Calculated properties

| compound | symmetry | case | measured | functional | calculated band gap Eg [eV] |
|---|---|---|---|---|---|
| KH | Fm-3m | - | - | HSE06+D3 | 4.5 |
| RaPbSn | P-3m1 | - | - | r2SCAN+rVV10 | 0.0 |
| palladium monogermanide | Pm-3m | - | - | r2SCAN | 0.0 |
| ZnCN2 | I-4m2 | - | ZnCN2 (I-42d): band gap = 4.32 eV (indirect gap) | HSE06 | 4.3 |
| Sr2Pt | R-3m | - | - | r2SCAN | 0.0 |
| double perovskite Cs2AgAsBr6 | - | - | - | HSE06 | 1.4 |
| InTeI | P6_3mc | - | - | HSE06 | 1.8 |
| MgWN2 | P6_3/mmc | - | - | DD-r2SCANH with spin-orbit coupling | 1.6 |
| Ca2PtZn | Fm-3m | - | - | r2SCAN | 0.0 |
| beryllium bromide | P3m1 | - | - | rev-vdW-DF2 | 2.3 |
| LiBiTi2O6 | R3 | - | - | HSE06 | 4.2 |
| CaMgNiH4 | P213 | - | - | r2SCAN+rVV10 | 2.2 |
| arsenic triselenide | R-3m | - | As2Se3 (amorphous): optical gap = 1.8 eV (approximate) | HSE06 | 0.8 |
| LiCuSe | Pca2_1 | - | - | r2SCAN | 1.6 |
| NaInAl2Te4 | I422 | - | - | DD-r2SCANH with spin-orbit coupling | 2.4 |
| TlAg3TiSe4 | P-43m | - | - | HSE06 | 2.2 |
| zinc-blende cadmium selenide | F-43m | - | band gap = 1.7 eV (zincblende, 300 K) | HSE06 | 1.5 |
| Sr2NbO3N | Cc | - | - | HSE06 | 3.0 |
| Ag2CuAuI4 | I-4 | - | - | HSE06 | 1.9 |
| lead-tin yellow type I (Pb2SnO4) | P4_2/mbc | - | - | HSE06 | 3.2 |
| Cd2Cl5(CN) | Cm | - | - | r2SCAN+rVV10 | 2.6 |
| α-titanium nitride bromide | - | start: r²SCAN | - | GW (G0W0 from r2SCAN) | 1.4 |
| Pd5SiBi | P4/mmm | - | - | r2SCAN | 0.0 |
| Ba2PbMoO6 | R3 | - | - | r2SCAN | 1.6 |
| LaOBr2 | C2/m | - | - | r2SCAN+rVV10 | 2.2 |
| Th2AsN2 | I4/mmm | - | - | PBE | 0.0 |
| ThTe2 | P-62m | - | - | r2SCAN+rVV10 | 0.0 |
| BeIn2F4 | P21/m | - | - | r2SCAN | 2.3 |
| Tl2Te2Se | Pnma | - | - | evGW0 | 1.2 |
| LaAgGeS4 | Ama2 | - | - | HSE06 | 2.2 |
| NbS2Cl2 | P-1 | - | NbS2Cl2 (C2/m): band gap = 1.89 eV (single crystal, 298 K, indirect, optical absorption) | HSE06 | 2.5 |
| K2Pd3Te4 | Fddd | - | - | HSE06 | 0.9 |